According to PET-MAD-S 1.6 (machine-learned potential), In4AlP3Sb2 (space group R3m) has a volume per atom of 28.0 Å3/atom.
According to r²SCAN, CaNiV3O10 (space group P-1) has a highest spin magnetic moment among all atomic sites of 1.690 μ_B.
At the PBEsol+D3(BJ) level, Rb$_{5}$PBr$_{2}$ (space group P4/mmm) shows a conduction-band effective mass of 0.24 m0.
According to SevenNet-l3i5 (machine-learned potential), Co$_{3}$NiSi$_{8}$ (space group I4/mmm) ((001) plane strained biaxially by +2.25%) has a volume per atom of 13.0 Å3/atom.
At the GGA-PBE level, FeI$_{3}$O$_{9}$ (space group P6$_{3}$) (under uniaxial strain of +2.4% in the [0001] direction, other dimensions fixed) (remark: not the ground state; doubtful) shows a highest spin magnetic moment among all atomic sites of 3.974 μ_B and an E$_{strain}$ of 0.361 meV/atom. As measured, unstrained FeI3O9 (P63) has an ordered moment of 4.08 μB (for Fe, 1.6 K, neutron powder diffraction).
According to PET-OMat-S (machine-learned potential), YAlO$_{3}$ (space group R$\bar{3}$) has a volume per atom of 11.5 Å3/atom. As measured, YAlO3 (P63/mmc) has a volume of 12.34 Å³/atom (diffraction).
At the GGA-PBE level, PtZn (space group P4/mmm) (on the lattice of NiZn) shows an avg. NN distance r$_{NN}$ of 2.526 Å and an average Pt-site bond length (12 nearest neighbors) of 2.588 Å.
According to GGA-PBE, Mg$_{2}$GeZnO$_{4}$ (space group P4mm) has a calculated VBM–CBM gap of 0.72 eV.